{"formula": "PuBi2O4Te", "sg": "No. 123", "xc": "r²SCAN", "volume [Å³/atom]": 17.7}
{"formula": "Ni3Y2Si", "sg": "No. 166", "xc": "r²SCAN", "volume [Å³/atom]": 15.4}
{"formula": "DyK3As2S8", "sg": "No. 15", "xc": "r²SCAN+rVV10", "volume [Å³/atom]": 26.6}
{"formula": "YTiP", "sg": "P4/nmm", "xc": "r²SCAN", "volume [Å³/atom]": 18.9}
{"formula": "C8H8I2NO2Rh", "sg": "No. 2", "xc": "r²SCAN+rVV10", "volume [Å³/atom]": 14.1, "experimental value": "volume = 14.70 Å³/atom (150 K, diffraction)"}
{"formula": "CuCaP", "sg": "No. 187", "xc": "r²SCAN", "volume [Å³/atom]": 18.5}
{"formula": "Ga12Bi2Sr6O27", "sg": "No. 146", "xc": "r²SCAN", "volume [Å³/atom]": 14.7}
{"formula": "C9H8N2O6", "sg": "No. 2", "xc": "r²SCAN+rVV10", "volume [Å³/atom]": 9.3}